Computed values

Task: estimate the GGA-PBEsol result for MnPt₅ intermetallic (Cmmm).
Answer: mean atomic volume 14.7 Å³/atom

Q: What does r2SCAN+SOC give for LaAu₂Ag₂ intermetallic (I4/mmm)?
A: The mean atomic volume is 22.0 Å³/atom.

Task: estimate the r²SCAN result for Mg₄GaSn₅ intermetallic (P4/mmm).
Answer: mean atomic volume 23.4 Å³/atom

Q: What does GGA-PBEsol give for ordered Zr₀.₅Ti₀.₅GeTe (P4mm)?
A: The mean atomic volume is 19.9 Å³/atom.

Q: What does PET-OMat-S (machine-learned potential) give for GdOs2Si2 (I4/mmm)?
A: The mean atomic volume is 17.1 Å³/atom.

Task: estimate the HSE12 result for chalcopyrite magnesium silicon arsenide (I4̄2d).
Answer: mean atomic volume 23.1 Å³/atom

Q: What does r²SCAN give for Pt₃Ni intermetallic (R3̄m)?
A: The mean atomic volume is 14.4 Å³/atom.

Q: What does HSE give for KTlI2 (C2/m)?
A: The mean atomic volume is 45.5 Å³/atom.

Task: estimate the r²SCAN result for YRh₂Sn intermetallic (I4/mmm).
Answer: mean atomic volume 18.0 Å³/atom

Q: What does r²SCAN give for As4 Ni2 Pd2 Ti1 Zr2 (Pm)?
A: The mean atomic volume is 16.6 Å³/atom.

Task: estimate the GGA-PBEsol result for the scandium palladium phosphide ScPdP (P6̄2m).
Answer: mean atomic volume 15.4 Å³/atom

Q: What does r²SCAN give for As5 Ge1 (C2/m)?
A: The mean atomic volume is 19.6 Å³/atom.

Task: estimate the vdW-DF-cx result for Ta8Ni3Pt (P422).
Answer: mean atomic volume 15.8 Å³/atom

Q: What does rev-vdW-DF2 give for C2 N2 Ni1 Se2 (C2/m)?
A: The mean atomic volume is 17.3 Å³/atom.

Q: What does GGA-PBEsol give for Ta₂VFe intermetallic (Pm3̄m)?
A: The mean atomic volume is 14.4 Å³/atom.

Task: estimate the MACE-MPA-0 (machine-learned potential) result for Pt₅NiCu₄ intermetallic (P4/mmm).
Answer: mean atomic volume 13.8 Å³/atom

Task: estimate the MACE-MPA-0 (machine-learned potential) result for Pt2Co5Cu (Cmmm).
Answer: mean atomic volume 12.4 Å³/atom

Task: estimate the r²SCAN result for the zirconium titanium vanadium nitride Zr₂Ti₃VN₈ (Cm).
Answer: mean atomic volume 10.2 Å³/atom

Task: estimate the GGA-PBEsol result for Sr₃Ca₄ intermetallic (I4/mmm).
Answer: mean atomic volume 45.0 Å³/atom

Q: What does GGA-PBEsol give for MnN (I4/m)?
A: The mean atomic volume is 10.3 Å³/atom.

Task: estimate the r2SCAN+rVV10 result for ordered YNiAl₀.₅Ga₁.₅ (Cm).
Answer: mean atomic volume 17.1 Å³/atom

Q: What does GGA-PBEsol give for ordered MgSn₀.₅Ge₀.₅O₃ (C2/m)?
A: The mean atomic volume is 10.0 Å³/atom.

Task: estimate the r²SCAN result for LuZrCoNiAl (Pmm2).
Answer: mean atomic volume 16.6 Å³/atom

Task: estimate the PET-MAD-S 1.6 (machine-learned potential) result for A15 tungsten.
Answer: mean atomic volume 16.2 Å³/atom
When it is measured, the volume is 16.42 Å³/atom (diffraction).

Task: estimate the GGA-PBEsol result for strontium metavanadate (SrV₂O₆) (C2/m).
Answer: mean atomic volume 12.9 Å³/atom
Experimentally, SrV2O6 (Pnma) has a volume of 12.49 Å³/atom (diffraction).

Q: What does HSE06+D3(BJ) give for 1T-TaSe2 (P-3m1)?
A: The mean atomic volume is 20.2 Å³/atom.
As measured, TaSe2 (P63/mmc) has a volume of 21.58 Å³/atom (diffraction).

Task: estimate the PBEsol+D3(BJ) result for antimony phosphide (SbP) (R3m).
Answer: mean atomic volume 21.2 Å³/atom

Task: estimate the PET-OMAD-S (machine-learned potential) result for MgMoSe4 (P2/c).
Answer: mean atomic volume 22.7 Å³/atom

Task: estimate the r²SCAN result for Mg₄ScZn₅ intermetallic (P4/mmm).
Answer: mean atomic volume 17.5 Å³/atom

Task: estimate the r²SCAN result for Ge1 N8 Zr5 (I4̄).
Answer: mean atomic volume 11.3 Å³/atom

Q: What does HSE give for ordered CdSiSb₁.₅As₀.₅ (C2)?
A: The mean atomic volume is 28.5 Å³/atom.

Q: What does PET-OMat-S (machine-learned potential) give for BaSrPdAg intermetallic (C2)?
A: The mean atomic volume is 32.1 Å³/atom.